Computed values

In experiments on Ba2ZnWO6 (Fm-3m), a = 8.118 Å (diffraction).
Q: What does revPBE give for Ba2ZnWO6 in Fm-3m?
A: The lattice parameter a is 8.262 Å.

As measured, PbB4O7 (Pmn21) has a = 10.86, b = 4.463, c = 4.251 Å (293 K, diffraction, on the paper's own axes).
Q: What does RPBE give for PbB4O7 in Pmn2_1, orthorhombic?
A: The lattice parameter a is 11.073 Å, the lattice parameter b is 4.544 Å and the c-axis lattice parameter is 4.334 Å.

Experiment gives Th2S3 (Pnma) a = 10.99, b = 3.96, c = 10.85 Å (diffraction, on the paper's own axes).
Task: estimate the vdW-DF2 result for Th2S3 in Pnma, orthorhombic.
Answer: lattice parameter a 11.136 Å, lattice parameter b 4.023 Å and c-axis lattice parameter 11.405 Å

Measurements on OsAs2 (Pnnm) find a = 5.406, b = 6.175, c = 2.994 Å (298 K, diffraction, on the paper's own axes).
Q: What does BEEF-vdW give for marcasite-type OsAs2?
A: The lattice parameter a is 5.490 Å, the lattice parameter b is 6.278 Å and the c-axis lattice parameter is 3.062 Å.

Task: estimate the BLYP result for Zn2MoO4(SeO3) in P2_1, monoclinic (remark: it relaxed far from the starting structure).
Answer: lattice parameter a 5.427 Å, lattice parameter b 9.519 Å, c-axis lattice parameter 7.764 Å and beta 87.75 degrees

As measured, CuH (P63mc) has a = 2.893, c = 4.614 Å (wurtzite).
Task: estimate the r²SCAN result for wurtzite CuH.
Answer: lattice parameter a 2.828 Å and c-axis lattice parameter 4.532 Å

Experiment gives FePd3 (Pm-3m) a = 3.851 Å (cP4, L1_2 type).
Task: estimate the optB88-vdW result for L12 FePd3.
Answer: lattice parameter a 3.886 Å

Measurements on AgInS2 (I-42d) find a = 5.82, c = 11.17 Å (chalcopyrite, 298 K).
Q: What does vdW-DF-cx give for chalcopyrite AgInS2 in I-42d?
A: The lattice parameter a is 5.842 Å and the c-axis lattice parameter is 11.329 Å.

As measured, MoO2 (P21/c) has a = 4.86, c = 2.79 Å (distorted rutile, rutile-type subcell of distorted structure, on the paper's own axes).
Task: estimate the PBE+D3 result for monoclinic MoO2 in P2_1/c, monoclinic.
Answer: lattice parameter a 5.550 Å, lattice parameter b 4.877 Å, c-axis lattice parameter 5.641 Å and beta 120.17 degrees

When TiMn2 (P63/mmc) is measured, a = 4.831, c = 7.939 Å (MgZn2 type, X-ray diffraction).
Task: estimate the revPBE result for TiMn2 in P6_3/mmc, hexagonal.
Answer: lattice parameter a 4.759 Å and c-axis lattice parameter 7.875 Å

Q: What does HSE give for Rb3Ta2AsS11 in Cc, monoclinic?
A: The lattice parameter a is 14.647 Å, the lattice parameter b is 13.369 Å, the c-axis lattice parameter is 9.864 Å and the beta is 97.94 degrees.

Experimentally, RuP2 (Pnnm) has a = 5.117, b = 5.891, c = 2.871 Å (diffraction, on the paper's own axes).
Task: estimate the HSEsol result for marcasite-type RuP2 in Pnnm.
Answer: lattice parameter a 5.070 Å, lattice parameter b 5.846 Å and c-axis lattice parameter 2.840 Å

In experiments on BaGa4Se7 (Pc), a = 7.625, b = 6.511, c = 14.702 Å (X-ray diffraction, on the paper's own axes).
Q: What does r²SCAN give for BaGa4Se7 in Pc, monoclinic?
A: The lattice parameter a is 7.690 Å, the lattice parameter b is 6.586 Å, the c-axis lattice parameter is 14.865 Å and the beta is 120.94 degrees.

When AgAlSe2 (I-42d) is measured, a = 5.96, c = 10.76 Å (chalcopyrite, 298 K).
Q: What does MS2 give for chalcopyrite AgAlSe2 in I-42d, tetragonal?
A: The lattice parameter a is 5.961 Å and the c-axis lattice parameter is 10.947 Å.

Measurements on NaBr (Fm-3m) find a = 5.977 Å (NaCl structure, 299 K).
Task: estimate the BLYP result for rock-salt NaBr in Fm-3m.
Answer: lattice parameter a 6.125 Å

Measurements on BaMn2As2 (I4/mmm) find a = 4.154, c = 13.415 Å (tetragonal ThCr2Si2-type, 10 K, neutron powder diffraction).
Task: estimate the vdW-DF3-opt2 result for BaMn2As2 in I4/mmm, tetragonal.
Answer: lattice parameter a 4.045 Å and c-axis lattice parameter 13.167 Å